Calculated properties

crystal & space group & system & theory & calculated smallest direct gap [eV] & measured \\
\hline
tetragonal PbTiO3 & P4mm & -3% uniaxial strain along [100] & HSE06 hybrid DFT & 3.672 & - \\
SnC3 & P-4m2 & -1.6% uniaxial strain along [001] & PBE0@PBE & 2.086 & - \\
Cd8SSe7 & Pm & +4.5% shear strain between [100] and [010] & HSE06@PBE & 1.493 & - \\
Bi4 O3 Te3 & - & two-dimensional (2D) nanosheet & HSE06 hybrid DFT & 1.093 & - \\
Ge1 O8 Si1 Zn4 & I-4, tetragonal & - & HSE06@PBE & 4.333 & - \\
Cd1 Se1 Te2 Zn2 & Cm, monoclinic & - & HSE06 hybrid DFT & 1.657 & - \\
Al2SeS & - & sheet & PBE0@PBE & 4.146 & - \\
Ge1 Si10 Sn1 & Cm, monoclinic & biaxial ε_∥ = -2%, (100) plane & HSE06@PBE & 1.347 & - \\
La4 N2 Se3 & Pnnm, orthorhombic & - & HSE06@PBE & 2.269 & - \\
In1 N4 Sb1 Sr2 & C2/m, monoclinic & biaxial ε_∥ = +1.5%, (001) plane & PBE0@PBE & 2.187 & - \\
CdHfSb2 & R3m & at 1 GPa & r2SCAN+rVV10 & 1.384 & - \\
O6 Pb2 Sc1 Ta1 & Amm2, orthorhombic & - & rev-vdW-DF2 & 2.916 & - \\
Al1 As2 In1 & P3m1, trigonal & uniaxial strain ∥ [0001]: +2.4% & HSE06@PBE & 0.927 & - \\
PbSb2Te4 & - & sheet & HSE03 & 1.182 & - \\
Ga1 In1 N2 & R-3m, rhombohedral & fixed InAlN2 cell & HSE06@PBE & 1.898 & In0.5Ga0.5N (alloy, wurtzite, P63mc): band gap = 1.75 eV (film, 295 K, optical absorption) \\
Al1 In1 P2 & P-4m2, tetragonal & uniaxial strain ∥ [001]: +1.6% & HSE06@PBE & 2.475 & Al0.5In0.5P (alloy, F-43m): smallest direct gap = 2.61 eV (film, 6e+17 carriers per cm³, p-type cladding layer in laser structure, photoreflectance) \\
MgCdZnO3 & P3m1 & - & r2SCAN meta-GGA & 0.989 & - \\
Al1 O4 V1 & I-4m2, tetragonal & - & PW91 & 0.781 & - \\
Cs2PbSnCl6 & P4/mmm & on the lattice of Cs2PbSnBr6 & HSE06@PBE & 2.684 & - \\
Al1 O3 Y1 & R-3c, rhombohedral & - & HSE06@PBE & 7.076 & - \\
O4 Si1 Sn1 & Cmmm, orthorhombic & +1.5% (001) biaxial strain, out-of-plane dimension fixed & HSE06@PBE & 3.297 & - \\
Al1 Ga1 In1 P3 & Imm2, orthorhombic & fixed InGaAlAs3 cell & DFT (PBE) & 0.634 & - \\
Bi1 Ca4 O1 P1 & I4mm, tetragonal & - & SCAN & 1.489 & - \\
O5 Ti1 W1 & Pmn2_1, orthorhombic & biaxial ε_∥ = +1%, (001) plane & r2SCAN meta-GGA & 2.380 & - \\
Ga2ScAlN4 & R3m & - & DFT (PBE) & 2.000 & - \\
Hf2ZrGeO8 & Amm2 & - & HSE06@PBE & 4.051 & - \\
Sb2 Se1 Te2 & - & two-dimensional (2D) nanosheet & DFT (PBE) & 0.917 & - \\
Al1 Nb1 O6 Pb2 & P4/mmm, tetragonal & - & GW (G₀W₀@PBE) & 2.232 & - \\
In1 O6 Rb1 Zr2 & I-42m, tetragonal & P = 2 GPa & revTPSS & 1.769 & - \\
Al3 Ga1 N4 & P-43m, cubic & - & DFT-LDA & 3.404 & Al3 Ga1 N4 (alloy, P63mc): band gap = 5.2 eV (film, doped, 295 K, photoluminescence) \\
In2 S1 Se2 & P3m1, trigonal & - & B3PW91 & 1.477 & - \\
Al1 Ga1 In2 N4 & Cm, monoclinic & - & r2SCAN meta-GGA & 1.118 & - \\